Calculated properties

monoclinic BiAcNa2Se4 (space group #10) by r2SCAN -> hole conductivity effective mass (directional harmonic mean) 0.521 m0
monoclinic ordered Ba2AsCl0.5Br0.5 (space group #10) by SevenNet-l3i5 (machine-learned potential) -> minimum optical phonon frequency ω_min at the Γ point (imaginary modes negative) 46.58 cm^-1
33R-SiC, -0.5% biaxial strain in the (11-20) plane by r2SCAN -> minimum optical phonon frequency ω_min at the Γ point (imaginary modes negative) 85.95 cm^-1
tetragonal ordered Ta0.5Nb0.5Au (space group #123) by PBEsol -> bulk modulus B 209 GPa
ilmenite SnCdO3 (space group #148), +1.2% biaxial strain in the (10-10) plane by r2SCAN -> calculated Eg^dir 1.800 eV [expt.: unstrained SnCdO3 (ilmenite, R-3): band gap 3.07 eV]
monoclinic RbPBr6 (space group #12) by HSE12 -> calculated Eg^dir 2.131 eV, hole conductivity effective mass (directional harmonic mean) 1.054 m0
hexagonal Co3Si (space group #194), +2.4% uniaxial strain along [0001] by HISS -> calculated band gap 0.00 eV [expt.: unstrained Co3Si (phase not stated): band gap 0 eV (metallic, no gap)]
monoclinic Ru3Ni (space group #12) by HSE12s -> volume per atom 12.5 Å^3/atom
trigonal SnZr2S2Se4 (space group #156) by HISS -> calculated band gap 1.22 eV
orthorhombic Au3Pd (space group #44) by PET-MAD-S 1.6 (machine-learned potential) -> E_f -0.05 eV atom⁻¹ [expt.: Au3Pd (alloy, Fm-3m): formation enthalpy -32 kJ/mol (298 K, direct reaction calorimetry)]
tetragonal W2V5Ta (space group #139) by LDA -> electronic density of states near the Fermi level (within about 0.2 eV) 1.308 states/eV per atom
monoclinic Al2Hf5 (space group #12), at 6 GPa by r2SCAN+rVV10 -> calculated band gap 0.00 eV
monoclinic CdAg2GeSe3Te (space group #8), +0.8% biaxial strain in the (010) plane by vdW-DF2 -> energy relative to the unstrained structure 0.703 meV per atom, average in-plane normal stress (+ tensile, − compressive) 0.446 GPa
hexagonal ordered CdW0.5Mo0.5N2 (space group #187), on the lattice of Zn2WMoN4 by r2SCAN -> calculated band gap 0.18 eV
monoclinic BeMgGe2As2P2 (space group #5) by PBEsol+D3 -> E_f -0.22 eV atom⁻¹
BaAlAgGe2 (space group I-4m2) by r2SCAN -> ρλ along the c-axis 37.79 10⁻¹⁶ Ω m²